| formula | space group | case | expt. | functional | remark | result |
|---|---|---|---|---|---|---|
| rhombohedral NiZnTi2O6 | R3 | - | - | CHGNet 0.3.0 (machine-learned potential) | - | atomic volume 10.5 A^3/atom |
| fluorite MgF2 | Fm-3m | -2% uniaxial strain along [110] | unstrained MgF2 (P42/mnm): optical gap = 11.8 eV (single crystal) | GGA-PBE | - | calculated band-gap energy 6.21 eV |
| monoclinic Na5Sb5P6H2 | Cm | - | - | HSE06@PBE | - | calculated band-gap energy 0.80 eV |
| tetragonal CdSnSSe | P4/mmm | - | - | PET-MAD-S 1.6 (machine-learned potential) | - | compression modulus 60 GPa |
| HgGa2S4 | Aem2 | - | HgGa2S4 (I-4): volume = 22.21 Å³/atom (diffraction) | PET-MAD-S 1.6+D3(BJ) (machine-learned potential) | - | atomic volume 22.3 A^3/atom |
| orthorhombic BiNbSe4 | Cmmm | - | - | MACE-MPA-0 (machine-learned potential) | without LO-TO splitting | highest-frequency Γ mode without LO–TO splitting 205 cm-1 |
| monoclinic IrPt3Si4 | Pm | under uniaxial strain of -3% in the [001] direction | - | GGA-PBE | - | atomic volume 14.9 A^3/atom |
| wurtzite BP | P63mc | - | BP (F-43m): smallest direct gap = 4.25 eV (film, photo- and electroreflectance) | HSE06 hybrid DFT | - | calculated minimum vertical band gap 3.668 eV |
| orthorhombic CaZn2Cu3 | Cmmm | under uniaxial strain of +1.5% in the [100] direction | - | PW91 | doubtful: the k-mesh, or the interpolation on it, may be too coarse | average DOS within approximately ±0.2 eV of the Fermi level 0.445 states/eV per atom |
| tetragonal Nb2Se5 | I4/mmm | - | - | GGA-PBEsol | - | formation energy -0.24 eV/atom |
| tetragonal Hf3ZrO8 | P-4m2 | - | - | GGA-PBE | - | me* 1.05 m₀ |
| Cr4OTe3Cl4 | Pmm2 | - | - | rev-vdW-DF2 | - | calculated band-gap energy 0.00 eV |
| zinc-blende GaN | F-43m | - | band gap = 3.3 eV (zincblende, low temperature) | PBE+SOC | - | calculated band-gap energy 1.80 eV |
| hexagonal ZnTe | P63mc | under uniaxial strain of +1.5% in the [11-20] direction | unstrained ZnTe (F-43m): band gap = 2.3 eV (300 K) | HSE06@PBE | - | calculated minimum vertical band gap 2.183 eV |
| willemite-II Si3N4 | I-43d | - | Si3N4 (amorphous): band gap = 5.0 eV (approximate value) | DFT-LDA | - | calculated band-gap energy 3.89 eV |
| tetragonal Sr2GaTaO6 | I4/m | - | Sr(Ga0.5Ta0.5)O3 (alloy, cubic perovskite, Pm-3m): static permittivity = 27 (ceramic, at 1 MHz) | GGA-PBEsol | - | static relative permittivity 27.1 |
| In3Al2GaSe6 | - | isolated sheet, +2.25% uniaxial strain along the shortest lattice vector | - | DFT-LDA | - | calculated minimum vertical band gap 1.387 eV |
| tetragonal BaCaTi2O6 | I-42m | +2.4% (100) biaxial strain | - | GGA-PBEsol | doubtful | strain-induced change in total energy 15.11 meV/atom |
| CsGaRe2O6 | P4/mmm | - | - | GGA-PBEsol | - | average DOS within approximately ±0.2 eV of the Fermi level 0.567 states/eV per atom |
| NaAgCl2 | P-3m1 | - | - | GGA-PBEsol | - | me* 0.39 m₀ |
| monoclinic TiGeSi | C2/c | under uniaxial strain of +0.5% in the [100] direction | - | GGA-PBE | - | longest Si bond length in the first coordination shell 2.862 Å; average transverse strain -0.078 % |
| tetragonal EuPd2Ge2 | P4/nmm | P = 4 GPa | - | GGA-PBE | - | cell parameter a 4.298 Å; c-axis lattice parameter 10.19 Å; density 8.994 g cm⁻³; mean NN distance 2.644 Å; minimum first-shell coordination distance d_min of Pd 2.458 Å; longest Pd bond length in the first coordination shell 2.526 Å |
| orthorhombic AgNS2 | Imm2 | - | - | r2SCAN+D3(BJ) | - | formation energy 0.44 eV/atom |
| tetragonal Cs5Sr2As3 | I4/mmm | -0.75% (100) biaxial strain | - | GGA-PBE | - | strain-induced change in total energy 0.460 meV/atom; mean in-plane stress σ∥ (positive = tensile) -0.203 GPa |
| Hf2TiS5Se | - | isolated sheet, lattice fixed to that of Hf2ZrS5Se | - | HSE06 hybrid DFT | - | calculated minimum vertical band gap 1.430 eV |
| rhombohedral HfTi3N4 | R-3m | ε = +2% along [0001], all other strain components zero | - | r2SCAN meta-GGA | - | mean NN distance 2.164 Å; minimum first-shell coordination distance d_min of Ti 2.148 Å; longest Ti bond length in the first coordination shell 2.176 Å |
| trigonal Tl4GeSnF12 | P-3m1 | - | - | GGA-PBE | doubtful: it includes the strain energy of another functional's geometry | formation energy -2.18 eV/atom |
| orthorhombic ZrSi | Cmcm | - | volume = 17.49 Å³/atom (diffraction) | DFT-LDA | - | atomic volume 19.7 A^3/atom |
| monoclinic In2GaSb3 | Cc | -1% (010) biaxial strain | - | PET-OMat-S+D3(BJ) (machine-learned potential) | - | strain-induced change in total energy 1.723 meV/atom; mean in-plane stress σ∥ (positive = tensile) -0.842 GPa |
| cristobalite-type BAsO4 | I-4 | +1% biaxial strain in the (110) plane | - | DFT-LDA | - | strain-induced change in total energy 0.912 meV/atom; mean in-plane stress σ∥ (positive = tensile) 1.314 GPa |
| cubic ThB6 | Pm-3m | - | - | GGA-PBEsol | - | lowest optical-branch frequency at the BZ center (negative for an imaginary mode) 182.2 cm-1 |
| orthorhombic WMo3S8 | Pmm2 | -1% (010) biaxial strain | - | GFN1-xTB (tight binding) | doubtful: it relaxed to a cell whose proportions differ from the given one's by over 8% | harmonic average of the effective mass of holes over crystal directions 1.015 m₀; strain-induced change in total energy 2.232 meV/atom; mean in-plane stress σ∥ (positive = tensile) -2.075 GPa |